Calculated properties

| crystal | space group | system | theory | remark | result | experimental value |
|---|---|---|---|---|---|---|
| Br2K4O2 | I4/mmm | - | r2SCAN+rVV10 | - | magnetic moment 0.00 μB/atom | - |
| BaN2 | C2/c | - | r2SCAN+rVV10 | - | volume 18.2 Å³/atom | volume 18.37 Å³/atom (295 K, diffraction) |
| CCa6OSb2 | Fm-3m | - | Meep, on r2SCAN with the gap of HSE06 | - | wire-grid extinction ratio at 365 nm 31.4 dB; wire-grid transmittance at 365 nm 65 % | - |
| Ho3MnNi4Sb4 | P-43m | - | DFT-r2SCAN | - | shear modulus 58 GPa; Young's modulus 145 GPa | - |
| HfN6Sc4Ti | C2/m | - | DFT-r2SCAN | - | density 6.15 g/cm³; energy above competing phases 22 meV/atom; cohesive energy 6.79 eV/atom; states at Fermi level 0.22 per eV per atom | - |
| HgGeSe3 | C2221 | - | r2SCAN+rVV10 | - | formation energy -0.27 eV/atom | - |
| Cl3OPr2 | C2/m | - | r2SCAN+rVV10 | - | lattice thermal conductivity in its best direction at 300 K by the Boltzmann equation in r2SCAN 6.13 W/(m K) | - |
| GeO12PbTi2W2 | Pc | - | DFT-r2SCAN | - | bulk modulus 119 GPa | - |
| Cu2GeTe4Zn | Pc | temperature: 600, bands: hse06, carriers: holes, doping: 19 | strained cells' stresses (r2SCAN+rVV10) | - | longitudinal modulus, as AMSET was given it 93 GPa | - |
| V3SiC2 | P63/mmc | - | phonons alone in r2SCAN, at 300 K | - | mean free path of electrons at 300 K in r2SCAN, with any correction for spin-orbit coupling 2.9 nm; phonon-limited resistivity at 300 K 40.38 μΩ cm | - |
| InSbSi2Te6 | R3 | temperature: 600, bands: hse06, carriers: holes, doping: 19 | r2SCAN's bands fitted to HSE06's (with spin-orbit coupling) | - | band gap of the bands used, in HSE06 with spin-orbit coupling 0.90 eV | - |
| (010)-oriented NbW3 surface | Immm | - | DFT-r2SCAN | - | work function 4.69 eV | - |
| Bi6O6TeBr4 | Amm2 | - | DFT-HSE06 | with spin-orbit coupling | energy above competing phases 42 meV/atom | - |
| Hg2O4W | C2/c | - | r2SCAN with independent particles and HSE06's gap | - | Abbe number 11.5; spread of the onset of absorption between polarisations 0.34 eV; electronic permittivity by independent particles 5.42; limiting solar efficiency of a film 500 nm thick 2.9 %; absorption coefficient at 589 nm 0.00 per μm | - |
| S3Sb2 | R-3m | - | DD-r2SCANH with spin-orbit coupling | - | theoretical band gap 0.73 eV | S3Sb2 (antimonite, Pnma): band gap 1.7 eV |
| TiTaIrPtGe2 | Pmm2 | - | DFT-HSE06 | - | theoretical least direct gap 1.79 eV; density 11.99 g/cm³; energy above competing phases 28 meV/atom | - |
| AcN | R3m | - | optB86b-vdW | - | density 9.53 g/cm³ | - |
| InNNb3 | Pm-3m | - | DFT-PBEsol | - | shear modulus 34 GPa; Young's modulus 96 GPa | - |
| CdMnO2 | I-42d | temperature: 300, grain: 50 | Boltzmann equation in PET-OMat, on a structure that the potential relaxed and DFT didn't | - | mean lattice thermal conductivity at 300 K by the Boltzmann equation in a learned potential 12.17 W/(m K); lattice thermal conductivity in its best direction at 300 K by the Boltzmann equation in a learned potential 12.27 W/(m K); lattice thermal conductivity in its worst direction at 300 K by the Boltzmann equation in a learned potential 11.98 W/(m K); ratio of the best direction's lattice thermal conductivity to the worst's at 300 K by the Boltzmann equation in a learned potential 1.02; mean lattice thermal conductivity with one isotope of each element at 300 K by the Boltzmann equation in a learned potential 12.49 W/(m K); mean width of the phonons, as a share of their frequency, at 300 K by the Boltzmann equation in a learned potential 0.97 % | - |
| Bi7Cl32Li7PbZn | P-4 | - | r2SCAN+rVV10 | - | volume 23.6 Å³/atom | - |
| BiNbO4 | C2/c | - | DFT-r2SCAN | - | density 7.69 g/cm³; energy above competing phases 18 meV/atom; cohesive energy 5.63 eV/atom | BiNbO4 (phase not stated): density 7.297 g/cm³ (from XRD lattice parameters) |
| LuN2Y | R-3m | - | DFT-r2SCAN | - | formation energy -2.00 eV/atom | - |
| AgF5Mg | C2/c | - | r2SCANh | - | theoretical least direct gap 2.83 eV; density 4.06 g/cm³; energy above competing phases 19 meV/atom | - |
| Ir2O6SnSr | C2/m | temperature: 300 | Boltzmann equation in the hybrid HSE06 | - | mean lattice thermal conductivity at 300 K by the Boltzmann equation in HSE06 12.21 W/(m K); lattice thermal conductivity in HSE06 at 300 K in the worst direction 2.82 W/(m K); ratio of the lattice thermal conductivity in HSE06 at 300 K in the best direction to that in the worst 6.4; mean width of the phonons, as a share of their frequency, in HSE06 at 300 K 0.9 %; share of the lattice thermal conductivity that is tunnelling between modes at 300 K by the Boltzmann equation in HSE06 2.33 % | - |
| LiS2V | C2/m | - | DFT-r2SCAN | - | lead of parallel spins over the best other order -6 meV per magnetic atom | - |
| Li6NiSc2O7 | P-1 | - | DFT-HSE06 | - | theoretical least direct gap 4.43 eV | - |
| W2AsTe4 | P-3m1 | - | DFT-HSE06 | - | theoretical band gap 1.19 eV | - |
| BaO8Si2Sr3 | P-1 | - | DFT-r2SCAN | - | density 4.82 g/cm³; cohesive energy 6.11 eV/atom | - |
| Zn2Sn2As3P | C2 | (210) surface | r2SCAN+rVV10 | - | surface energy 0.88 J/m2 | - |
| PtSe | P4_2/m | - | DFT-HSE06 | - | theoretical least direct gap 1.19 eV; density 11.57 g/cm³; energy above competing phases 17 meV/atom | - |
| Cr4O5S | P321 | - | r2SCAN+U | - | density 4.95 g/cm³; energy above competing phases 116 meV/atom | - |
| K2SiS4 | P-1 | temperature: 300 | Boltzmann equation in r2SCAN | - | mean lattice thermal conductivity in r2SCAN at 300 K 0.61 W/(m K); lattice thermal conductivity in its worst direction at 300 K by the Boltzmann equation in r2SCAN 0.49 W/(m K); ratio of the best direction's lattice thermal conductivity to the worst's at 300 K by the Boltzmann equation in r2SCAN 1.47; mean width of the phonons, as a share of their frequency, at 300 K by the Boltzmann equation in r2SCAN 5.67 %; share of the lattice thermal conductivity that is tunnelling between modes at 300 K by the Boltzmann equation in r2SCAN 26.07 % | - |